{"formula": "cobalt disilicide (001)", "sg": "No. 64", "case": "top layer half a layer of Si, then Si", "xc": "r2SCAN", "mean specific surface energy [J m-2]": 2.34, "average isotropic surface stress (positive = tensile) [N/m]": 0.6}
{"formula": "β-lithium orthotantalate", "xc": "r2SCAN", "volume [Å^3/atom]": 9, "experimental value": "volume = 9.43 Å³/atom (293 K, diffraction)"}
{"formula": "CaCo3P4O14 (10-1)", "sg": "No. 14", "case": "top layer half a layer of O, then Co, O (out of PO), O, P (out of PO), half a layer of O and O, from the bulk band edges", "xc": "HSE06", "conduction band minimum below the vacuum level [eV]": 3.0}
{"formula": "magnesium silicon phosphide", "sg": "No. 33", "case": "point defect P_{Si}", "xc": "r2SCAN with HSE06 band edges", "remark": "further charges may be stable", "(1+/1-) CTL above the VBM [eV]": 1.79, "(1+/1-) CTL below the CBM [eV]": 0.75}
{"formula": "Hf4CaSr3O12", "sg": "No. 6", "case": "point defect Sr_{Ca}, growth conditions giving the lowest defect formation energy", "xc": "r2SCAN with HSE06 band edges", "remark": "further charges may be stable; Its formation energy is below zero at every Fermi level, so either the crystal takes up this defect in bulk, or a competing phase that would limit it isn't listed", "formation energy (EF = Eg/2) [eV]": -0.14}
{"formula": "CaP4O11 (10-1)", "sg": "No. 14", "case": "top layer half a layer of O, then half a layer of O and PO, from the bulk band edges", "xc": "HSE06", "ionization energy [eV]": 9.8}
{"formula": "chalcopyrite SnBeAs2", "case": "point defect Sb_{Sn}", "xc": "r2SCAN with HSE06 band edges", "unpaired electron number in the q = +1 state": 0.00, "unpaired electron number in the q = 0 state": 1, "unpaired electron number in the q = -1 state": 0.00}
{"formula": "zirconium fluoride", "sg": "No. 14", "case": "point defect F_{i}, growth conditions giving the lowest defect formation energy", "xc": "r2SCAN with HSE06 band edges", "formation energy (EF = Eg/2) [eV]": 0.88}
{"formula": "CaSi2O5 (100)", "sg": "No. 2", "case": "top layer O, then CaO, from the bulk band edges", "xc": "r2SCAN", "conduction band minimum below the vacuum level [eV]": 0.7}
{"formula": "AlGa4Sb5", "sg": "No. 160", "case": "point defect Ga_{i}, growth conditions giving the lowest defect formation energy", "xc": "r2SCAN+rVV10 with HSE06 band edges", "remark": "further charges may be stable", "formation energy E_f of the defect with charge +1 for a Fermi level at the top of the valence band [eV]": 1.42, "formation energy E_f of the defect with charge 0 for a Fermi level at the top of the valence band [eV]": 2.38}
{"formula": "silicon carbide", "case": "interstitial Ta (Ta_{i}) diffusion, 3C, q = +4, unpaired electrons: 1", "xc": "CCSD(T) embedded in RPA+", "remark": "this method missed its lab check", "Em (3D) [eV]": 2.39}
{"formula": "Ga4YLi (0001)", "sg": "No. 187", "case": "top layer half a layer of Li, then Ga", "xc": "r2SCAN", "mean of the two principal surface stresses (tension positive) [N/m]": 0.9}
{"formula": "YAsTe (001)", "sg": "No. 62", "case": "top layer Y, then Te, from the bulk band edges", "xc": "HSE06", "conduction band minimum below the vacuum level [eV]": 3.9}
{"formula": "NaCl-type indium monotelluride", "case": "point defect V_{In}[0], In-rich", "xc": "r2SCAN+rVV10", "unrelaxed defect formation energy [eV]": 0.46}
{"formula": "Bi10O24Se3", "sg": "No. 5", "case": "self-localized hole", "xc": "r2SCAN", "self-trapping energy [eV]": 0.50, "Et − Ev [eV]": 1.23, "energy cost of the lattice distortion [eV]": 0.73}
{"formula": "Zn4P6N12Se", "sg": "I-43m", "case": "(110) surface, ending in half a plane of P over 2 N, from the bulk band edges", "xc": "r2SCAN", "conduction band minimum below the vacuum level [eV]": 2.5}
{"formula": "Sn2Cd2SbP3", "sg": "No. 5", "case": "point defect C_{Sb}, growth conditions giving the lowest defect formation energy", "xc": "r2SCAN+rVV10 with HSE06 band edges", "formation energy (EF = Eg/2) [eV]": 2.82}
{"formula": "Cu2ZnGeTe4", "sg": "I-4", "case": "Cu vacancy, site 2a at 0 0 0", "xc": "r2SCAN+rVV10 with HSE06 band edges", "(0/1-) CTL above the VBM [eV]": 0.02, "(0/1-) CTL below the CBM [eV]": 0.53}
{"formula": "W0.5Ta0.5B", "sg": "No. 63", "case": "disordered solid solution", "xc": "r2SCAN", "heat of mixing [meV per atom]": -8.7, "regular solution parameter Ω [eV per shared site]": -0.069, "ρ [g cm⁻³]": 14.91, "volume in excess of the Vegard's law prediction [%]": -0.2}
{"formula": "2H-aluminum nitride", "case": "Li_{Al}-C_{N} complex", "xc": "HSE06", "remark": "C_N–Li_Al can rearrange into a lower defect", "(1-/2-) CTL above the VBM [eV]": 2.28, "(1-/2-) CTL below the CBM [eV]": 3.32, "(2-/3-) CTL above the VBM [eV]": 4.02, "(2-/3-) CTL below the CBM [eV]": 1.57}
{"formula": "uranyl chloride", "sg": "No. 62", "case": "point defect V_{O}, 4c position, (x, y, z) = (0.3, 0.25, 0.94), μi fixed by equilibrium with the crystal's decomposition products", "xc": "r2SCAN with HSE06 band edges", "remark": "further charges may be stable", "formation energy (EF = Eg/2) [eV]": 1.08}
{"formula": "β-K2SO4-type barium orthosilicate", "case": "point defect Cl_{O}, Wyckoff 4c, x = 0.19, y = 0.25, z = 0.43", "xc": "r2SCAN with HSE06 band edges", "remark": "further charges may be stable", "luminescence band width at 300 K for capture of a hole by the defect with charge -1 [eV]": 0.76}
{"formula": "WN", "sg": "Pm-3m", "case": "(110) surface, ending in half a plane of W2N2 over WN", "xc": "r2SCAN", "surface formation energy [J m-2]": 2.5}
{"formula": "monoclinic hafnium dioxide", "sg": "No. 14", "case": "Sr_{Hf}-Si_{Hf} complex", "xc": "HSE06", "remark": "some electrons of Si_Hf–Sr_Hf(-4) may be the host's own; shallow levels aren't counted", "lowest charge at which the defect is stable [e]": -4}